[PBEsol] trigonal Ta₃Re₇ intermetallic (space group P3m1): lattice parameter a = 2.774 Å, lattice parameter c = 23.34 Å, density ρ = 19.71 g/cm3, mean NN distance = 2.711 Å, minimum distance from Re to its nearest neighbors = 2.662 Å, maximum distance from Re to its first-shell neighbors = 2.932 Å
[r2SCAN] orthorhombic WTaIrPt intermetallic (space group Pmm2): lattice parameter a = 2.791 Å, cell parameter along the b axis = 4.547 Å, lattice parameter c = 4.908 Å, density ρ = 20.05 g/cm3, mean NN distance = 2.762 Å, minimum distance from Ta to its nearest neighbors = 2.765 Å
[PBE] tetragonal Ge1 Hf1 O8 Ti1 Zr1 (space group I4̄), under biaxial strain of +2% in the (001) plane: lattice parameter a = 5.044 Å, lattice parameter c = 10.41 Å, density ρ = 6.499 g/cm3, mean NN distance = 1.901 Å, minimum distance from Hf to its nearest neighbors = 2.154 Å, maximum distance from Hf to its first-shell neighbors = 2.289 Å
[PBEsol] rhombohedral C1 O1 V2 (space group R3̄m), under biaxial strain of -1% in the (0001) plane: lattice parameter a = 2.904 Å, lattice parameter c = 14.73 Å, density ρ = 6.018 g/cm3, mean NN distance = 2.029 Å, minimum distance from C to its nearest neighbors = 1.976 Å, maximum distance from C to its first-shell neighbors = 1.976 Å
[rev-vdW-DF2] α-SnSe (space group Pnma): lattice parameter a = 11.71 Å, cell parameter along the b axis = 4.208 Å, lattice parameter c = 4.439 Å, density ρ = 6.000 g/cm3, mean NN distance = 2.777 Å, minimum distance from Sn to its nearest neighbors = 2.777 Å; vs experimental value: a = 11.515, b = 4.159, c = 4.451 Å (on the paper's own axes), density 6.179 g/cm³
[PBE] YScN2 (space group C2/m): lattice parameter a = 11.06 Å, cell parameter along the b axis = 3.339 Å, lattice parameter c = 5.799 Å, density ρ = 5.098 g/cm3, mean NN distance = 2.304 Å, conventional-cell β = 100.1 deg
[PBE+U] cubic I1 Mn6 O18 Sr4 (space group I23): lattice parameter a = 9.261 Å
[r2SCAN] hexagonal hafnium copper germanide Hf₃Cu₄Ge₂ (space group P6̄2m): lattice parameter a = 6.330 Å, lattice parameter c = 3.979 Å, density ρ = 11.25 g/cm3, mean NN distance = 2.513 Å, minimum distance from Hf to its nearest neighbors = 2.602 Å, maximum distance from Hf to its first-shell neighbors = 3.312 Å